First-principles data

Bi1 Mn2 O6 Sb1 in R3, #146 by DFT-PBE => volume per atom 12.7 Å3/atom
S1 Se1 Si1 in P3m1, #156 by r²SCAN+D3(BJ)-ATM => volume per atom 20.0 Å3/atom
Al4 As4 In3 P3 in R3m, #160, uniaxially strained by -0.8% along [0001] by PET-OMat-S (machine-learned potential) => volume per atom 24.6 Å3/atom
HfC in R3m, +1.2% biaxial strain in the (11-20) plane by DFT-PBEsol => volume per atom 15.6 Å3/atom
Al2 N5 Sc3 in C2/m, #12, uniaxially strained by -0.75% along [100] by PET-OMAD-S (machine-learned potential) => volume per atom 10.0 Å3/atom
Hg1 Pb1 S1 Se1 in P4/mmm, #123 by DFT-r2SCAN => volume per atom 25.1 Å3/atom
Hf2 Na1 O6 Sc1 in Pmm2, #25 by DFT-PBEsol => volume per atom 13.4 Å3/atom
CoCu in P63/mmc by PET-OMat-S (machine-learned potential) => volume per atom 11.3 Å3/atom
O4 Sn1 Ti1 in Cmmm, #65 by DFT (LDA) => volume per atom 10.9 Å3/atom
PbFCl-type CaFCl by PET-MAD-S 1.6+D3(BJ) (machine-learned potential) => volume per atom 16.8 Å3/atom; vs experiment: volume 17.23 Å³/atom (diffraction)
Pd1 Si4 Ta1 Ti2 in Pmmm, #47 by DFT-PBEsol => volume per atom 14.4 Å3/atom
rhombohedral AgBiSe2 in R-3m, +3.6% uniaxial strain along [11-20] by DFT (LDA) => volume per atom 23.5 Å3/atom; vs experiment: unstrained AgBiSe2 (R-3m): volume 24.77 Å³/atom (diffraction)
Ca1 O6 Sr1 Zr2 in Amm2, #38 by MACE-MPA-0 (machine-learned potential) => volume per atom 14.9 Å3/atom
beta-trisilicon tetranitride, P63/m before relaxation by PET-OMat-S+D3(BJ) (machine-learned potential) => volume per atom 10.4 Å3/atom; vs experiment: volume 10.40 Å³/atom (295 K, diffraction)
hafnium dioxide in P42/nmc, #137 by SevenNet-l3i5 (machine-learned potential) => volume per atom 11.3 Å3/atom; vs experiment: HfO2 (P21/c): volume 11.53 Å³/atom (diffraction)
Y2Ti2O3S3 in P-4m2, at 5 GPa by DFT-PBEsol => volume per atom 15.8 Å3/atom
galena (PbS) in Fm-3m by DFT-PBEsol => volume per atom 25.6 Å3/atom; vs experiment: volume 26.06 Å³/atom (250 K, diffraction)
As1 Ga5 P4 in R3m, #160 by GFN1-xTB (tight binding) => volume per atom 22.8 Å3/atom
N5 Nb3 Zr2 in R-3m, #166, under 20 GPa pressure by PET-OMat-S (machine-learned potential) => volume per atom 10.7 Å3/atom
sillimanite (Al2SiO5) in Pnma, +1.6% biaxial strain in the (100) plane by MACE-MPA-0 (machine-learned potential) => volume per atom 10.9 Å3/atom; vs experiment: unstrained Al2SiO5 (Pnma): volume 10.38 Å³/atom (298 K, diffraction)
Al1 Bi2 Ga1 in P3m1, #156 by DFT-PBE => volume per atom 33.3 Å3/atom
Ge1 O8 Si1 Sn2 in Pmmm, #47, uniaxially strained by +1.6% along [100] by MACE-MPA-0 (machine-learned potential) => volume per atom 10.9 Å3/atom
L21 MnCo2Si by DFT (LDA) => volume per atom 10.5 Å3/atom; vs experiment: volume 11.09 Å³/atom (diffraction)
szomolnokite (H2FeSO5) in C2/c, #15 by DFT-PBEsol (remark: not the ground state) => volume per atom 10.1 Å3/atom; vs experiment: volume 10.10 Å³/atom (113 K, diffraction)
O6 Sc1 Sn2 Ta1 in Fm-3m, #225, under 5 GPa pressure by DFT-PBE => volume per atom 13.2 Å3/atom
Cu1 O4 Rh2 in Fd-3m, #227 by DFT-PBEsol => volume per atom 10.9 Å3/atom; vs experiment: Cu1 O4 Rh2 (I41/amd): volume 10.76 Å³/atom (295 K, diffraction)
Al1 Ga1 O3 in R-3, #148, uniaxially strained by -2% along [11-20] by DFT-PBE => volume per atom 9.3 Å3/atom
PbCuOS in Pmmm by MACE-MPA-0 (machine-learned potential) => volume per atom 18.6 Å3/atom
Ge1 Si1 in Cm, #8 by Tersoff (force field) => volume per atom 21.3 Å3/atom
Ca2CoPd2As4 in I4/mmm by DFT-PBE => volume per atom 19.1 Å3/atom
lutetium orthotantalate in I41/amd, #141 by PET-OMAD-S (machine-learned potential) => volume per atom 14.2 Å3/atom; vs experiment: LuTaO4 (P2/c): volume 11.92 Å³/atom (diffraction)
Zr3N2O3 in Cmc21, -2.25% biaxial strain in the (001) plane by DFT-r2SCAN => volume per atom 14.0 Å3/atom